First-principles data

With HSE06, we obtain for Nb₂Co₃Sn (101̄0) (P6₃/mmc, #194) (12.9-Å-thick slab) a calculated energy gap of 0.0 eV.
With LDA, we obtain for a neutral Se vacancy (site 3 of 3) in Ga₈Te₄Se₃S (P1, #1) (32 atoms per supercell, pure elements as reference) (remark: doubtful: it includes the strain energy of another functional's geometry) a ΔEf of 2.9 eV.
Calculations on Bi incorporated on the Sb sublattice (next to 4 Al) in InAl₃P₂Sb₂ (R3m, #160) (substituted fraction x = 1/8) with r2SCAN yield an a-axis length of 4.205 angstrom, a unit-cell parameter c of 41.14 angstrom, an average nearest-neighbor distance at the 4-coordinate dopant site of 2.675 angstrom and a relative variation of the volume per atom of 0.534 %.
Calculations on La₂Pd₂Sn (100) (P4/mbm, #127) (15.6-Å-thick slab) with HSE06 yield a calculated energy gap of 0.0 eV.
In experiments on La2MnNiO6 (double perovskite), the ordered moment is 3 μB (ceramic, for Mn, neutron diffraction). With PBEsol+SOC, we obtain for rhombohedral double perovskite La₂MnNiO₆ a maximum local spin moment of 2.847 μB and a maximum absolute site-resolved orbital moment m_orb of 0.131 μB.
Calculations on Bi2SSeTe (P21/m) with GW (G0W0 from r2SCAN) yield a calculated energy gap of 0.8 eV.
Calculations on W₂RuIr (C2/m, #12) with r2SCAN yield a cell volume per atom of 15 Å3/atom.
With SCAN+rVV10, we obtain for Si incorporated on the Al sublattice (site 1 of 2) in Ga₂AlP₃ (Pm, #6) (substituted fraction x = 1/4) (remark: doubtful: it includes the strain energy of another functional's geometry) a substitutional energy of 2.0 eV.
With HSE06, we obtain for Li₂CaAg₂P₂ (101̄1) (R3̄m, #166) (3.6-Å-thick slab) a calculated energy gap of 0.5 eV.
With r2SCAN+SOC, we obtain for RaCd₂Sb₂ (112̄0) (P3̄m1, #164) (12.0-Å-thick slab) an E_vac − E_CBM of 3.1 eV.
Calculations on Fe incorporated on the vanadium sublattice in Zr₂VCN₂ (P3m1, #156) (substituted fraction x = 1/4) with HSE06 yield a total spin magnetic moment of the cell of 6.267 μB and a maximum local spin moment of 3.473 μB.
With HSE06, we obtain for Cd₂Zn₃S₅ (100) (C2, #5) (8.8-Å-thick slab) a nearest-neighbor distance averaged over all atoms of 2.306 angstrom, a z_max − z_min of the slab's atomic positions of 8.227 angstrom and a smallest interatomic separation of 2.157 angstrom.
Calculations on La₃Ta₂N₆ (101) (I4/mmm, #139) (11.9-Å-thick slab) with r2SCAN yield a work function of 2.4 eV.
With r2SCAN, we obtain for the (010) surface of Ti3MoCo2Si3 (Amm2) (10.7 Å film) a specific surface energy of 2.7 J/m^2.
Calculations on Li incorporated on the Cu sublattice in Ni₂CuZn₅ (I4/mmm, #139) (substituted fraction x = 1/4) with AM05 yield a density of states within about 0.4 eV of the Fermi energy of 0.403 states/eV per atom.
As measured, NiCr2O4 (Fddd) has an ordered moment of 1.83 μB (for Ni, 2 K, neutron powder diffraction). Calculations on nickel chromite (I4₁/amd, #141) with optB88-vdW yield a density of states within about 0.4 eV of the Fermi energy of 1.040 states/eV per atom, an electron spin polarization in an energy window around EF of 6.76 % and a maximum local spin moment of 2.577 μB.